Simulation summary

Al6CaSrLi2N8 (P42/m, no. 84)
functional: r²SCAN
volume per atom: 11 Å³ per atom

ScBi2YO8 (P2/c, no. 13)
functional: r²SCAN+rVV10
volume per atom: 13 Å³ per atom

Ac2Pd6Si (R-3m)
functional: r²SCAN
volume per atom: 20 Å³ per atom

Pt5HfSb2 (I4/mmm, no. 139)
functional: r²SCAN
volume per atom: 21 Å³ per atom

NiCoSi (Pnma, no. 62)
functional: r²SCAN
volume per atom: 11 Å³ per atom

KAuTe (P63/mmc)
functional: r²SCAN
volume per atom: 31 Å³ per atom
expt.: volume = 30.36 Å³/atom (diffraction)

Pr2SeS2 (Pnma, no. 62)
functional: r²SCAN+rVV10
volume per atom: 25 Å³ per atom

Ni2PtGa (I-4m2)
functional: r²SCAN
volume per atom: 13 Å³ per atom

Al7Ti12Si17 (Amm2, no. 38)
functional: PBEsol
volume per atom: 14 Å³ per atom

ThY6CaC10 (Pm, no. 6)
functional: r²SCAN
volume per atom: 16 Å³ per atom

Ti5CaO11 (Pnma, no. 62)
functional: r²SCAN
volume per atom: 12 Å³ per atom

Na9W3SbS16 (P-4)
functional: r²SCAN
volume per atom: 26 Å³ per atom